Calculations on monoclinic SiC (Cm, no. 8) with PET-OMAD-S (machine-learned potential) (remark: doubtful: it relaxed to a cell whose proportions differ from the given one's by over 8%) yield an average volume per atom of 10.8 Å^3/atom. Measurements on SiC (R3m) find a volume of 10.35 Å³/atom (diffraction).
Calculations on cubic KBaZrNbO$_6$ (F$\bar{4}$3m, no. 216) (-0.8% biaxial strain in the (001) plane) with SevenNet-0 (machine-learned potential) yield an average volume per atom of 14.2 Å^3/atom.
Calculations on WMoSe4 (P-6m2) (+2.4% biaxial strain in the (0001) plane) with PBE+D3(BJ) yield a strain energy of 15.07 meV per atom and an average in-plane stress (tensile positive) of 4.987 GPa.
Calculations on trigonal Pt$_2$Au (P$\bar{3}$m1, no. 164) with SevenNet-l3i5 (machine-learned potential) yield an average volume per atom of 16.6 Å^3/atom.
Calculations on rhombohedral Ag$_2$Ni$_3$SbO$_8$ (R$\bar{3}$m, no. 166) (at 4 GPa) with PET-OMat-S (machine-learned potential) yield an average volume per atom of 11.8 Å^3/atom.
With r²SCAN, we obtain for trigonal Tl$_4$V$_2$O$_7$ (P$\bar{3}$m1, no. 164) (+1% uniaxial strain along [1-100]) (remark: doubtful) a conduction-band effective mass of 1.39 m₀.
With EAM (force field), we obtain for trigonal CoNiCuAl$_3$ (P3m1, no. 156) a minimum optical phonon frequency ω$_{min}$ at the Γ point (imaginary modes negative) of 91.38 cm^-1.
Calculations on tetragonal CsPb$_2$Br$_5$ with PET-OMAD-S (machine-learned potential) yield an average volume per atom of 33.4 Å^3/atom.
With GGA-PBE, we obtain for hexagonal Fe$_2$PI (P$\bar{6}$m2, no. 187) a unit-cell edge length a of 3.571 angstrom, a c lattice constant of 6.331 angstrom, a density of 6.401 g/cm³ and an average nearest-neighbor distance of 2.415 angstrom.
With PBE+D3(BJ), we obtain for GaAlAsSb (P3m1) (+1.6% biaxial strain in the (0001) plane) a strain energy of 5.599 meV per atom and an average in-plane stress (tensile positive) of 2.130 GPa.
With r²SCAN, we obtain for rhombohedral MgSnSb$_2$ (R3m, no. 160) (on the lattice of MgSnBi2) (remark: doubtful) a D(E) averaged from about 0.2 eV below to about 0.2 eV above E$_F$ of 0.138 states/eV per atom.
With GGA-PBEsol, we obtain for tetragonal Li$_2$NbSe$_2$ (P$\bar{4}$m2, no. 115) (+2.4% biaxial strain in the (001) plane) a computed E$_g$ of 0.00 eV.